{"formula": "AlInO6Sc2", "sg": "R3, No. 146", "xc": "DFT-PBE", "a-axis length [Å]": 5.286, "cell parameter along the c axis [Å]": 14.16, "theoretical density [g/cm3]": 4.764, "average nearest-neighbor distance [Å]": 1.998}
{"formula": "HfN4NbZr2", "sg": "R3m, No. 160", "case": "+1.5% uniaxial strain along [0001]", "xc": "DFT (r2SCAN)", "V/N [A^3/atom]": 11.7}
{"formula": "Na2CdSnSe4", "sg": "C2/m", "case": "-2.25% biaxial strain in the (010) plane, other dimensions held", "xc": "DFT (LDA)", "strain energy [meV atom⁻¹]": 7.531, "mean biaxial stress (tension positive) [GPa]": -2.476}
{"formula": "YSc3Al2N6", "sg": "C2", "case": "+1% biaxial strain in the (001) plane", "xc": "MACE-MPA-0 (machine-learned potential)", "strain energy [meV atom⁻¹]": 3.130, "mean biaxial stress (tension positive) [GPa]": 4.430}
{"formula": "C3GeSn", "sg": "R3m, No. 160", "xc": "DFT-PBEsol", "ΔH_f [eV atom⁻¹]": 0.99}
{"formula": "BiFeO3", "sg": "R3c", "case": "-1.5% biaxial strain in the (0001) plane", "xc": "DFT-PBEsol", "remark": "not the ground state", "V/N [A^3/atom]": 11.3, "experimental value": "unstrained BiFeO3 (R3c): volume 12.46 Å³/atom (298 K, diffraction)"}
{"formula": "MgO2Zn", "sg": "P3m1, No. 156", "xc": "rigid-ion Morse (force field)", "G_H [GPa]": 34.36, "E_Hill [GPa]": 94.92, "energy relative to the Cmmm phase (form 1) [meV atom⁻¹]": -26.16}
{"formula": "CdMn3Te4", "sg": "R3m, No. 160", "xc": "mBJ", "magnetization M [μB/atom]": 1.87}